orthorhombic YMnO3 (Pnma): theory against experiment

Highest zone-center phonon (calculated without LO-TO splitting)
- calculated, r2SCAN+U: 626 cm⁻¹
- calculated, r2SCAN: 650 cm⁻¹
- measured: 617.3 cm⁻¹ (powder, polarized micro-Raman at room temperature)

Curie-Weiss temperature
- calculated, r2SCAN+U: 162 K
- measured: -4 K (orthorhombic perovskite, powder, fit above 100 K, Curie-Weiss fit)
- measured: -67 K (orthorhombic, magnetic susceptibility)